Calculated properties

beta-trilithium tantalate; PBE0; PBE0 band gap 7.01 eV [measured: smallest direct gap 4.85 eV (diffuse reflectance)]